Compound  Symmetry  System  experiment  Theory  Remark  Magnetic moment [μB per atom]
Fe3GaN  Cmcm  -  -  HSE12s  doubtful: it relaxed to a cell whose proportions differ from the given one's by over 8%  2.00
MgMnCu4Zn2  P4/mmm  (100)-plane biaxial strain: +3%  -  LDA  -  0.00
PrCuO3  R-3c  -  -  GGA-PBEsol  -  0.30
W3MoCu2Co10  P4/mmm  -  -  MVS  -  0.37
zinc blende MnTe  -  (111)-plane biaxial strain: -1.5%  -  LDA  -  2.23
FePd5Sb  P4/mmm  -1.5% [110] uniaxial strain  -  GGA-PBEsol  -  0.00
Mo4ReS9Te  Cm  -2.4% biaxial strain in (001), no Poisson relaxation  -  HSE06+D3(BJ)  -  0.06
CrFCl2  Immm  -  -  r2SCAN+rVV10+SOC  -  0.75
TaWCo4Al2  P4/mmm  -  -  PBEsol+SOC  -  0.49
Y2CoNi4Si3  P-4m2  +2% [100] uniaxial strain  -  AM05  -  0.20
CuFeO2  C2/m  -  CuFeO2 (delafossite, rhombohedral, R-3m): saturation moment per atom 1.25 μB (powder, in a saturating field, 8 K, pulsed-field magnetization)  r2SCAN+rVV10  -  0.00
MnPtNiIn  F-43m  at 4 GPa  -  LDA  -  1.01